First-principles data

Crystal	Symmetry	Case	experiment	Functional	Remark	Theoretical smallest direct gap [eV]
stishovite (SiO2)	P4_2/mnm, tetragonal	-	optical gap 8.75 eV (single crystal, 290 K, optical absorption threshold)	HSEsol	-	7.166
Ge3ZrSn2O9	P-3m1, trigonal	-	-	r2SCAN meta-GGA	-	2.868
YScAl2O6	P-3m1, trigonal	-	-	GGA-PBEsol	-	4.176
In3GaAs4	P-43m, cubic	-	In0.75Ga0.25As (alloy, F-43m): band gap 0.57 eV (12 K, band-to-band photoluminescence peak)	HSE06 hybrid DFT	-	0.267
ZrSi2O6	C222, orthorhombic	fixed TiSi2O6 cell	-	GGA-PBEsol	-	5.171
BaSb2O6	P-31m, trigonal	(0001) biaxial strain, ε = -1.2%	-	PBE0	-	5.592
ScGaN2	P3m1, trigonal	fixed InGaN2 cell	-	HSE06 hybrid DFT	-	3.015
NaYbSe2	R-3m, rhombohedral	-	-	HSE06 hybrid DFT	4f levels left out	3.933
Cu2ScGaO4	P-3m1	-	-	SCAN	-	1.739
MgTeO	R3, rhombohedral	-	-	HSE06@PBE	-	1.024
α-GeTe	-	(11-20) biaxial strain, ε = -1%	-	GLLB-SC	-	0.667
Al4TeSeS2	P3m1, trigonal	+1.5% (0001) biaxial strain, out-of-plane dimension fixed	-	GW (G₀W₀@PBE)	-	2.336